{"compound": "PtS4W", "system": "atomically thin sheet", "method": "PBE+SOC", "remark": "doubtful", "workfunction [eV]": 4.66}
{"compound": "Ga2PSb", "space_group": "No. 160", "system": "-2% biaxial strain in the (0001) plane", "method": "DFT-LDA", "V/N [A^3/atom]": 22.9}
{"compound": "InSe", "system": "sheet, +0.8% uniaxial strain in its plane, at right angles to a shortest lattice vector", "method": "r2SCAN meta-GGA", "ionisation energy [eV]": 6.21}
{"compound": "CoFeNi2", "space_group": "No. 51", "system": "+0.8% biaxial strain in the (001) plane", "method": "GGA-PBEsol", "mean density of states in a window of roughly ±0.2 eV centred on E_F [states/eV per atom]": 0.729, "electron spin polarization in an energy window around E_F [%]": -53.49, "maximum site-projected spin moment [μ_B]": 2.697, "E_strain [meV atom⁻¹]": 1.823, "mean biaxial stress (tension positive) [GPa]": 3.555}
{"compound": "BiGaGeTe4", "space_group": "No. 119", "method": "r2SCAN meta-GGA", "mean density of states in a window of roughly ±0.2 eV centred on E_F [states/eV per atom]": 0.485}
{"compound": "CaMg2Sb2", "space_group": "No. 164", "experiment": "volume 28.51 Å³/atom (diffraction)", "method": "r2SCAN meta-GGA", "V/N [A^3/atom]": 28.5}
{"compound": "KO3P", "space_group": "No. 160", "system": "at 2 GPa", "method": "MACE-MPA-0 (machine-learned potential)", "C44 [GPa]": 6.33, "Hill-averaged Poisson ratio": 0.324, "longitudinal wave velocity of the polycrystalline aggregate [km/s]": 3.564, "transverse wave speed c_T in a polycrystalline solid [km/s]": 1.818, "elastic-constant Debye temperature T_D [K]": 233.8}
{"compound": "CoMoTi2", "space_group": "No. 123", "method": "EAM (force field)", "V/N [A^3/atom]": 15.6}